| formula | symmetry | system | method | remark | result | measured |
|---|---|---|---|---|---|---|
| SnZr2SrBa2O9 | No. 156 | under biaxial strain of -2% in the (0001) plane | rigid-ion Morse (force field) | - | mean atomic volume 14.0 Å³/atom | - |
| PbSi4C5 | No. 160 | (0001)-plane biaxial strain: -3.6%, cell clamped out of plane | HSE06 hybrid DFT | - | computed lowest direct bandgap 1.251 eV | - |
| Pd8V4Sm4C | No. 123 | - | DFT (PBE) | 4f levels left out | computed gap between occupied and unoccupied bands at the sampled k-points (may overestimate the band gap, reported as 0 below 0.1 eV) 0.00 eV | - |
| CoCu | P3m1 | - | optB88-vdW | - | total magnetic moment per atom 0.77 Bohr magnetons per atom | - |
| Hg6S3Se2Te | No. 8 | - | Stillinger-Weber (force field) | without LO-TO splitting | highest-frequency Γ mode without LO–TO splitting 337 cm^-1 | - |
| CdSeO4 | Cmcm | on the lattice of MgSeO4 | AM05 | - | computed band gap 2.15 eV | - |
| ZrSeTe | No. 187 | +1% [11-20] uniaxial strain | PBE+D3(BJ) | - | mean lateral strain ε_lat -0.442 % | - |
| SnMn3 | No. 139 | under biaxial strain of +1.2% in the (001) plane | CHGNet 0.3.0 (machine-learned potential) | doubtful: it relaxed to a cell whose proportions differ from the given one's by over 8% | mean atomic volume 15.6 Å³/atom | unstrained SnMn3 (P63/mmc): volume = 15.77 Å³/atom (diffraction) |
| In2CN | R-3m | - | rVV10 | - | computed band gap 0.00 eV | - |
| SnCdTeSe | No. 187 | - | rev-vdW-DF2 | - | enthalpy of formation -0.23 eV/atom | - |
| NbLi3S4 | No. 215 | under biaxial strain of +0.75% in the (001) plane | optB88-vdW | - | elastic strain energy 0.316 meV/atom; half-trace of the in-plane stress tensor (compression negative) 0.250 GPa | - |
| Nb2ScLiO6 | No. 123 | - | MS2 | - | near-Fermi-level density of states (DOS, window half-width ≈ 0.2 eV) 0.511 states/eV per atom | - |
| BiSb3Te6 | - | sheet | DFT (PBE) | - | lattice parameter a 4.322 angstrom; lattice parameter b 24.63 angstrom; mean NN distance 2.869 angstrom; out-of-plane distance between the outermost atoms 4.226 angstrom | - |
| Pd3CoSi8 | No. 47 | - | MACE-MPA-0 (machine-learned potential) | - | lowest optical phonon frequency at Γ (imaginary shown as negative) 28.31 cm^-1 | - |
| 9R-BaGeO3 | R-3m | - | MACE-MPA-0 (machine-learned potential) | - | lowest optical phonon frequency at Γ (imaginary shown as negative) 70.38 cm^-1 | - |
| Ti2Si3C5 | R3m | - | SevenNet-l3i5+D3(BJ) (machine-learned potential) | - | mean atomic volume 11.2 Å³/atom | - |